First-principles data

Formula & Space group & System & Functional & Result & lab value \\
\hline
orthorhombic potassium chromium hydride (KCr$_{2}$H$_{7}$) & Amm2 & - & r2SCAN & current spin polarization P (maximized over direction) 0.0 %; largest altermagnetic splitting between spin-up and spin-down bands 0.00 eV; average AM spin splitting 0.000 eV; E(lowest non-altermagnetic order) − E(lowest altermagnetic order) -204.9 meV per magnetic atom & - \\
tetragonal sodium bismuth arsenide (Na$_{6}$BiAs) & P4/nmm & - & r2SCAN+rVV10 & net spin moment 0.00 μB/atom & - \\
MgNbN2Cl & P-3m1 & - & a learned potential, which relaxed it where DFT didn't & MLIP-relaxed volume 15.33 Å3/atom; ML-potential formation energy at its own relaxed geometry -1.194 eV atom⁻¹; ML-potential energy above competing phases at the potential's own optimised structure 204 meV per atom & - \\
tetragonal intermetallic Gd$_{2}$Pd$_{4}$PtHg & P4/mmm & - & r2SCAN & density 12.97 g/cm^3; formation energy with respect to competing phases 31 meV per atom; cohesive energy of the solid 4.61 eV atom⁻¹; DOS at the Fermi level 0.27 per eV per atom & - \\
hexagonal CsGeBi & P6$_{3}$mc & - & HSE06 & theoretical bandgap 0.20 eV & - \\
tetragonal strontium lanthanum aluminum oxide (SrLa$_{2}$Al$_{2}$O$_{7}$) & I4mm & - & r2SCANh & theoretical bandgap 4.10 eV & - \\
Ca2Ti2O5Cl2 & I4/mmm & - & optB86b-vdW & ΔE$_{f}$ -3.14 eV atom⁻¹ & - \\
Ca2InTaO6 & P21/c & - & HSE06 & theoretical bandgap 5.66 eV & - \\
monoclinic lithium metavanadate (LiVO$_{3}$) & C2 & - & r2SCAN+U & ΔE$_{f}$ -2.37 eV atom⁻¹ & - \\
Cs2Fe5O8 & P3m1 & - & r2SCAN+rVV10 & density 5.14 g/cm^3; formation energy with respect to competing phases 114 meV per atom; cohesive energy of the solid 4.90 eV atom⁻¹ & - \\
orthorhombic sodium molybdenum oxide (NaMo$_{2}$O$_{4}$) & Pnma & - & r2SCAN+rVV10 & net spin moment 0.00 μB/atom & - \\
triclinic La$_{4}$I$_{9}$Br$_{3}$ & P1 & - & PBEsol & ΔE$_{f}$ -1.65 eV atom⁻¹ & - \\
K2CuAuO2 & Imm2 & - & HSE06+D3 & theoretical bandgap 2.83 eV & - \\
tetragonal PmZnSbO & P4/nmm & - & PBEsol & volume per atom 19.9 Å3/atom & - \\
cubic perovskite CsCaF3 & Pm-3m & - & r2SCAN & volume per atom 18.4 Å3/atom & - \\
manganese aluminate spinel & - & start: r²SCAN & spin-polarised G0W0 from r2SCAN (with PBE+U's spin-orbit coupling added) & E$_{g}$ (r²SCAN+G₀W₀+SOC) 5.31 eV; splitting between majority- and minority-spin CBMs in r²SCAN-based G0W0 with spin-orbit interaction 0.00 eV; spin-orbit-corrected offset of the lowest empty d level above E$_{C}$ in single-shot GW starting from r2SCAN 1.62 eV & - \\
orthorhombic cesium telluride (Cs$_{2}$Te) & Pnma & without spin polarization & PBE & ΔE$_{f}$ -1.02 eV atom⁻¹ & Cs2Te (Pnma): formation enthalpy = -363 kJ/mol (at 298.15 K, by solution calorimetry) \\
cubic magnesium telluride (MgTe) & F$\bar{4}$3m & - & HSE06 & volume per atom 33.8 Å3/atom & MgTe (P63mc): volume = 33.00 Å³/atom (diffraction) \\
tetragonal rubidium barium tantalum oxide (RbBa$_{2}$Ta$_{3}$O$_{10}$) & I4mm & - & HSE06 & theoretical minimum direct energy gap 3.84 eV & - \\
tetragonal lanthanum manganese nickel phosphide (LaMnNiP$_{2}$) & P4/nmm & - & r2SCAN+rVV10 & ΔE$_{f}$ -1.07 eV atom⁻¹ & - \\
CrBe3 & P63/mmc & - & r2SCAN & ΔE$_{f}$ 0.01 eV atom⁻¹ & - \\
SrAg2SiTe4 & I-42m & - & HSEsol & net spin moment 0.00 μB/atom & - \\
triclinic CaCrB$_{2}$O$_{5}$ & P$\bar{1}$ & - & r2SCAN+U+rVV10 & volume per atom 11.3 Å3/atom & - \\
perovskite cadmium metastannate & - & - & HSE06 & theoretical bandgap 2.57 eV & band gap = 3.0 eV (powder) \\